LDA run on delta′-niobium nitride finished: DOS within ~0.2 eV of EF = 0.199 states/eV per atom, Fermi velocity averaged over the Fermi surface = 4.824 10⁵ m/s, Voigt–Reuss–Hill shear modulus = 218.7 GPa, aggregate Young's modulus Y (VRH) = 544.8 GPa, C11 = 643.9 GPa, C12 = 239.0 GPa [observed: NbN (hexagonal epsilon-NbN, P63/mmc): shear modulus = 200.5 GPa (ceramic, 300 K, ultrasonic interferometry); NbN (ε, hexagonal, P63/mmc): Young's modulus = 480 GPa]
GGA-PBEsol run on CdPtS2 (#123) (remark: without LO-TO splitting) finished: highest Γ-point phonon frequency = 297 cm-1
PET-MAD-S 1.6 (machine-learned potential) run on WGe2SiO8 (#71), -2.4% biaxial strain in the (001) plane finished: E_strained − E_unstrained = 24.71 meV/atom, mean in-plane stress σ∥ (positive = tensile) = -18.61 GPa
PW91 run on Cd2ZnSe3 (I-4m2) finished: C33 = 65.77 GPa, C44 = 23.34 GPa, ν (Hill average) = 0.349, longitudinal wave speed cL in a polycrystal = 3.748 km s⁻¹, speed of sound (shear waves, polycrystal) = 1.805 km s⁻¹, Debye temperature ΘD from the average sound velocity = 199.5 K
GGA-PBE run on NiSc2TbC4 (#12) finished: unit-cell edge length a = 12.77 Å, unit-cell edge length b = 4.442 Å, c-axis lattice parameter = 7.104 Å, angle between the a and c axes of the conventional cell = 106.0 degrees
GGA-PBEsol run on NbTa3O10 (#38), +0.5% uniaxial strain along [100] finished: longest Nb bond length in the first coordination shell = 1.992 Å, average lateral strain = -0.043 %
GGA-PBEsol run on TiMoN (P21/c) finished: DOS within ~0.4 eV of EF = 0.657 states/eV per atom, relative energy E_rel (reference: Imma ordering) = -3.359 meV/atom
rigid-ion Morse (force field) run on ZrAl6SrO12 (#5), -1% biaxial strain in the (100) plane finished: E_strained − E_unstrained = 1.160 meV/atom, mean in-plane stress σ∥ (positive = tensile) = -1.655 GPa